Simulation summary

| compound | space group | case | method | remark | top optical phonon [cm-1] | lab value |
|---|---|---|---|---|---|---|
| GaS (gallium monosulfide) | - | 2D slab | MACE-MPA-0 (machine-learned potential) | without LO-TO splitting | 323 | - |
| cubic KCsTe | F-43m | - | PBEsol | without LO-TO splitting | 85 | - |
| orthorhombic Bi2NbTa | Imm2 | - | PET-OMat-S (machine-learned potential) | without LO-TO splitting | 198 | - |
| cubic perovskite potassium magnesium hydride | - | +1.5% biaxial strain in the (001) plane, other dimensions held | PBE | without LO-TO splitting | 1150 | - |
| zinc-blende gallium(III) nitride | - | - | PBE | without LO-TO splitting | 516 | highest zone-centre phonon 552 cm⁻¹ |
| tetragonal TiAl2BaO6 | P4/mmm | - | rigid-ion Morse (force field) | without LO-TO splitting | 856 | - |
| tetragonal Cu2AgPt | P4/mmm | - | EAM (force field) | doubtful: it relaxed to a cell whose proportions differ from the given one's by over 8%; without LO-TO splitting | 241 | - |
| tetragonal Ga2YLaO6 | P4/mmm | - | MACE-MPA-0 (machine-learned potential) | without LO-TO splitting | 745 | - |